Lu2Al2GaN5 (R-3m) by PBE0 => calculated direct gap Eg,dir 3.897 eV
TaC (P-62m) by RPA@r²SCAN => formation energy per atom -0.18 eV atom⁻¹ [experimental value: TaC (Fm-3m): formation enthalpy -146.5 kJ/mol (298 K)]
ZnInF6 (R-3) by PBEsol => electronic density of states near the Fermi level (within about 0.2 eV) 0.952 states/eV per atom, modulus of rigidity (Hill average) 19.71 GPa, VRH-averaged elastic modulus E 42.70 GPa, single-crystal elastic constant C11 36.82 GPa, single-crystal elastic constant C12 -9.16 GPa, single-crystal elastic constant C13 17.47 GPa
beta-HfMo2O8 (C2/c) by PBEsol => low-frequency dielectric constant 13.0
Cs6B2S5O (Pm) by r²SCAN+D3(BJ) => CBM effective mass 0.70 m₀
SrCoF6 (R-3m) by PET-OMat-S (machine-learned potential) => minimum optical phonon frequency ω_min at the Γ point (imaginary modes negative) -62.23 cm-1
MoVTe4 (P-6m2), -4.5% uniaxial strain along [1-100] by GW (G0W0 from r²SCAN) (remark: doubtful: the gap is so narrow that the bands may be crossed or inverted) => calculated E_gap 0.05 eV
CaZrBi2 (R-3m), +2.4% uniaxial strain along [1-100], other dimensions held by PET-OMat-S (machine-learned potential) => minimum optical phonon frequency ω_min at the Γ point (imaginary modes negative) 81.16 cm-1
Al6PAs5 (C222) by PBEsol => low-frequency dielectric constant 11.4
Cu2InAlO4 (P2/m) by BLYP (remark: doubtful: it includes the strain energy of another functional's geometry) => formation energy per atom -1.64 eV atom⁻¹
TiPtSi (P-62m) by PET-MAD-S 1.6 (machine-learned potential) => K0 184 GPa
ordered In0.25Al0.75As (Pmm2), on the lattice of InAl3P4 by PBEsol => calculated E_gap 1.06 eV
Ru2Rh2Co (Immm) by optB88-vdW (remark: doubtful: it includes the strain energy of another functional's geometry) => formation energy per atom 0.07 eV atom⁻¹
LaRuC2 (Amm2) by LDA => electronic density of states near the Fermi level (within about 0.2 eV) 0.451 states/eV per atom, average vF 3.618 10⁵ m/s
Zr3Se2S (R32) by PBEsol => K0 138 GPa
delta′-NbN (P63/mmc), +1.6% uniaxial strain along [0001] by r2SCAN => electronic density of states near the Fermi level (within about 0.2 eV) 0.180 states/eV per atom, average vF 4.150 10⁵ m/s, orientationally averaged unscreened plasma frequency 2.821 eV, free-carrier plasma energy in the ab plane 2.655 eV, ωp ∥ c 3.128 eV, mean ρ0 × λ over crystal directions 28.36 10⁻¹⁶ Ω m² [experimental value: NbN (Fm-3m): plasma energy 9.15 eV (film, Drude-Lorentz fit to a published dielectric function), plasma energy 10.6 eV (film, ellipsometry)]
WNi3Cu2 (P4/mmm), on the lattice of WNi3Zn2 by r2SCAN => electronic density of states near the Fermi level (within about 0.2 eV) 0.797 states/eV per atom, orientationally averaged unscreened plasma frequency 4.787 eV, free-carrier plasma energy in the ab plane 4.908 eV, ωp ∥ c 4.537 eV, mean ρ0 × λ over crystal directions 8.960 10⁻¹⁶ Ω m², ρ0λ within the basal plane 8.683 10⁻¹⁶ Ω m²
CuAu-ordered Ga0.5Al0.5N (P-4m2) by r2SCAN => unit-cell edge length a 3.140 Å, unit-cell parameter c 4.425 Å, mass density 4.745 g cm⁻³, mean distance to the closest neighbouring atom 1.906 Å, shortest center-to-vertex distance in the Ga coordination polyhedron 1.951 Å, d_max from Ga to its first coordination shell 1.951 Å
InGa5ScSb7 (R3m), on the lattice of InGa5AlSb7 by r2SCAN (remark: without LO-TO splitting) => highest phonon wavenumber at q = 0 (without LO–TO splitting) 266 cm-1
ScGe2NbO8 (I-4) by PET-MAD-S 1.6+D3(BJ) (machine-learned potential) => cell volume per atom 9.9 Å³ per atom
AlVO4 (F-43m) by TASK => calculated E_gap 4.30 eV
Ag2GaAl2 (P2/m) by HSE06 => calculated E_gap 0.00 eV
HfPtS4 (P-3m1) by optB88-vdW (remark: without LO-TO splitting) => highest phonon wavenumber at q = 0 (without LO–TO splitting) 332 cm-1
Ag2Al (C2/c), on the lattice of Ag2In by LDA => electronic density of states near the Fermi level (within about 0.2 eV) 0.329 states/eV per atom